## ordered InTe0.5S0.5 [R3m]
r2SCAN+rVV10 results
cell volume per atom: 32 Å3/atom

## PBrF4 [Cmcm]
r2SCAN+D4 results
ΔE_f: -2.3 eV atom⁻¹

## VAs2 [Immm]
r2SCAN+rVV10 results
bulk modulus: 129 GPa

## CsCr2Cl6 [Fd-3m]
GGA-PBE results
cell volume per atom: 28 Å3/atom

## LiMn2O4 [Imma]
r²SCAN results
crystal density: 4.31 g/cc
energy above the convex hull of competing phases: 2 meV/atom
cohesive energy per atom: 4.92 eV atom⁻¹
experiment: LiMn2O4 (spinel, Fd-3m): density 4.2 g/cm³

## LuNiP [I41md]
r²SCAN results
ΔE_f: -1.3 eV atom⁻¹

## CsAlF4 [P4/mmm]
r²SCAN results
cell volume per atom: 15 Å3/atom
experiment: CsAlF4 (P-62m): volume 16.12 Å³/atom (diffraction)

## Sb6O13 [Imm2]
r²SCAN results
theoretical bandgap: 2.5 eV

## TiH [Cccm]
r²SCAN results
remark: the magnetic order is undecided
maximum local magnetic moment: 0.14 μB
μ_0M_s: 0.08 T
Fermi-level spin polarization magnitude: 11 %
FM stabilisation energy against the most favourable competing order: 1 meV per magnetic atom

## KIn(CN2)2 [C2/c]
r²SCAN results
magnetization M: 0.0 μB/atom

## CuS [R-3m]
r²SCAN results
cell volume per atom: 17 Å3/atom
experiment: CuS (P63/mmc): volume 17.01 Å³/atom (diffraction)

## KInSn2 [I-42d]
r²SCAN results
ΔE_f: -0.2 eV atom⁻¹

## ZnInGaS4 [P3m1]
r2SCAN+rVV10 results
crystal density: 4.16 g/cc
energy above the convex hull of competing phases: 105 meV/atom
cohesive energy per atom: 3.57 eV atom⁻¹

## CuGaBr4 [I-4]
GGA-PBE results
cell volume per atom: 33 Å3/atom

## Mg5Ti3Ni2 [P4/mmm]
GGA-PBE results
magnetization M: 0.0 μB/atom

## Y5RhSi4 [P21/m]
r²SCAN results
magnetization M: 0.0 μB/atom